monoclinic magnesium wolframate
functional: r²SCAN+D3
E_f: -2.67 eV/atom
experimental value: formation enthalpy -1517 kJ/mol (298 K, Kubaschewski's thermochemical tables)